r²SCAN+SOC gives the (110) surface plane of molybdenum monophosphide (MoP) in I4₁md, tetragonal (7.9 Å film) an electronic density of states near the Fermi level (within about 0.2 eV) of 0.764 states/eV per atom.
DFT-r2SCAN gives BiHfMg in P4/nmm, tetragonal a mean atomic volume of 23.9 Å³ per atom.
HSE06+D3(BJ) predicts that S₂Sb₂Te in R3m, rhombohedral has a calculated E_gap of 1.03 eV.
DFT-HSE06 gives the (100) ordered Mg₀.₅Zn₀.₅O surface in P-4m2, tetragonal (11.3 Å film) a calculated smallest direct gap of 3.523 eV. As measured, Mg0.5Zn0.5O (alloy, P63mc) has a band gap of 4.5 eV (film).
DFT-r2SCAN gives AuCu₂Lu₄Pd in Pm, monoclinic a mean atomic volume of 20.8 Å³ per atom.
r²SCAN+D3(BJ) gives neutral V_Ga (site 2 of 6) in Ga₆SSe₂Te₃ in Cm, monoclinic (36-atom cell) a mean outward relaxation of the nearest neighbours around the defect of -0.419 angstrom and a largest displacement of a host atom of 0.845 angstrom.
BEEF-vdW gives the (100) MoN₃Zr₂ surface in C2/m, monoclinic (11.4 Å film) (remark: doubtful: it includes the strain energy of another functional's geometry) a surface energy γ of 2.24 J/m^2.
DFT-PBEsol predicts that neutral Co_Sr in CoO₆ReSr₂ in P2₁/c, monoclinic (40-atom cell) (remark: not the ground state) has a calculated E_gap (HOMO-LUMO) of 0.000 eV.